DFT results

DFT (r2SCAN) predicts that orthorhombic Co₃CuPtNi₃ [Fmmm] has an enthalpy of formation of 0.0 eV atom⁻¹.
MACE-MPA-0 (machine-learned potential) predicts that trigonal ordered Hg₀.₅Zn₀.₅SiO₃ [P3m1] has a stiffness matrix element C11 of -3694 GPa, a stiffness matrix element C12 of 4026 GPa, a stiffness matrix element C13 of 129.6 GPa, a stiffness matrix element C33 of 331.2 GPa and a stiffness matrix element C44 of -17.61 GPa.
rev-vdW-DF2 predicts that orthorhombic BiNS₂F₆ [Cmmm] (+1.5% shear deformation between [100] and [010]) (remark: doubtful) has a direction-averaged hole mass mh (harmonic mean) of 3.852 m_e.
DFT (PBEsol) predicts that tetragonal Cs₂N₃Cl [P4/mbm] has a total (electronic + ionic) dielectric constant of 8.
DFT (PBEsol) predicts that tetragonal lithium tetraselenophosphate [I4̄2m] (remark: without LO-TO splitting) has a highest phonon wavenumber at q = 0 (without LO–TO splitting) of 423 cm-1.
HISS gives AuTl [Pnma] (remark: doubtful: it relaxed to a cell whose proportions differ from the given one's by over 8%) a lowest q = 0 optical phonon frequency ν_opt (minus sign if imaginary) of 22.86 cm-1.
DFT (PBEsol) gives CuHf [Pm-3m] a DOS near EF (about ±0.2 eV) of 1.430 states/eV per atom and an average vF of 2.684 10⁵ m/s.
vdW-DF-C09 predicts that Na2H16SO12 [P-1] (+2.25% biaxial strain in the (001) plane) has a calculated Eg of 5.1 eV.
DFT (r2SCAN) gives orthorhombic HfTa₂C [Cmcm] a ρ of 14.41 g/cc, a mean nearest-neighbour distance of 2.181 Å, a lattice parameter a of 4.669 Å, a unit-cell edge length b of 8.884 Å and a unit cell dimension c of 6.137 Å.
DFT (PBEsol) predicts that tetragonal SrLaAu₄Sn₄ [P4mm] has an enthalpy of formation of -0.6 eV atom⁻¹.
PET-MAD-S 1.6 (machine-learned potential) gives Zr3TiC2Pb2 [P3m1] an enthalpy of formation of -0.8 eV atom⁻¹.
vdW-DF3-opt2 predicts that monoclinic Au₈Zn₂In [C2/m] has a DOS near EF (about ±0.4 eV) of 0.279 states/eV per atom.
PET-OMat-S (machine-learned potential) predicts that orthorhombic BaMgCdGa₂ [F222] has a K0 of 37 GPa.
Measurements on BiInO3 (Pna21) find a = 5.955, b = 5.602, c = 8.386 Å (diffraction, on the paper's own axes). DFT (r2SCAN) predicts that perovskite bismuth indate [Pna2₁] (uniaxial strain ε = -0.8% along [010]) has a lattice parameter a of 5.996 Å, a unit-cell edge length b of 5.592 Å, a unit cell dimension c of 8.434 Å, a ρ of 8.733 g/cc, a mean nearest-neighbour distance of 2.163 Å and a minimum first-shell coordination distance d_min of O of 2.143 Å.
M08-HX predicts that tetragonal In₄Al₂Sb₃As₃ [P4̄m2] (under biaxial strain of -2.4% in the (001) plane) has a strong-absorption onset (α = 10 μm⁻¹) of 3.746 eV, a reflectivity at 589 nm of 22.41 %, a refractive index at a wavelength of 589 nm of 2.798, a refractive index at a wavelength of 193 nm of 4.089 and an Im(ñ) at 193 nm of 2.464.
DFT (PBEsol) gives BaTl2Se2O8 [R-3m] a cell volume per atom of 17 Å3/atom.
PET-OMat-S (machine-learned potential) predicts that Cs2NaFeBr6 [Fm-3m] (remark: not the ground state) has a lowest q = 0 optical phonon frequency ν_opt (minus sign if imaginary) of 21.02 cm-1.
hybrid DFT (HSE06) gives trigonal Mg₃Nb₆O₁₁ [P3̄m1] (under biaxial strain of -0.75% in the (101̄0) plane) a calculated Eg (direct) of 1.720 eV, a strain energy per atom of 1.753 meV/atom and a mean in-plane stress (negative in compression) of -2.909 GPa.
DFT (PBEsol) predicts that monoclinic Cr₃PtAu₄ [P2/m] has a K0 of 161 GPa.
PET-OMAD-S (machine-learned potential) gives hexagonal HfTiAs [P6̄2m] a shear modulus (VRH average) of 66.24 GPa, a Young's modulus (Voigt–Reuss–Hill average) of 168.9 GPa, a stiffness matrix element C11 of 209.2 GPa, a stiffness matrix element C12 of 69.51 GPa, a stiffness matrix element C13 of 97.80 GPa and a stiffness matrix element C33 of 178.1 GPa.
HLE17 predicts that monoclinic Hf₃S₅Se [Cm] (+1.5% shear deformation between [010] and [100]) (remark: doubtful) has an effective mass of electrons of 0.69 m_e.
rev-vdW-DF2 predicts that trigonal Mo₄ZrS₁₀ [P3̄m1] has a ρ of 4.842 g/cc, a mean nearest-neighbour distance of 2.453 Å, a lattice parameter a of 3.303 Å, a unit cell dimension c of 28.87 Å and a mean bond length between the Mo site and its 6 nearest neighbours of 2.439 Å.
WC gives orthorhombic Ba₂ScNbO₆ [Amm2] (under biaxial strain of -4.5% in the (010) plane) a direction-averaged hole mass mh (harmonic mean) of 0.801 m_e.
In the lab, Mg2Al2Se5 (P-3m1) at ambient pressure shows a = 3.88 Å. HSE06+D3 predicts that Mg2Al2Se5 [P-3m1] (at 2 GPa) has a lattice parameter a of 3.819 Å, a unit cell dimension c of 15.70 Å, a ρ of 4.167 g/cc, a mean nearest-neighbour distance of 2.432 Å, a minimum first-shell coordination distance d_min of Se of 2.269 Å and a maximum first-shell Se–neighbour separation r_max of 2.704 Å.
hybrid DFT (HSE06) gives rhombohedral Sc₄Ni₃In [R3̄m] a lowest q = 0 optical phonon frequency ν_opt (minus sign if imaginary) of -41.68 cm-1.
hybrid DFT (HSE06) gives rhombohedral B₂AsBi [R3m] a calculated Eg (direct) of 0.845 eV.
vdW-DF predicts that tetragonal PbZn₄S₅ [I4/mmm] has a calculated Eg of 0.0 eV.
hybrid DFT (HSE06) predicts that rhombohedral ordered Mg₀.₂₅Cd₀.₇₅S₀.₅Se₀.₅ [R3m] has a calculated Eg (direct) of 1.946 eV.
DFT (LDA) gives triclinic CH₃N₃O₂S [P1̄] a calculated Eg (direct) of 4.278 eV.
DFT (PBEsol) gives rhombohedral Ba₂CoB₂O₆ [R3̄m] a cell volume per atom of 12 Å3/atom.
DFT (PBEsol) predicts that monoclinic ordered Rb₀.₅K₀.₅O₃ [C2/m] has a DOS near EF (about ±0.2 eV) of 1.546 states/eV per atom.
PET-OMAD-S (machine-learned potential) predicts that CV2 [Pbcn] (+2% uniaxial strain along [100], other dimensions held) has a strain energy per atom of 4.781 meV/atom and a uniaxial normal stress (compression negative) of 7.058 GPa.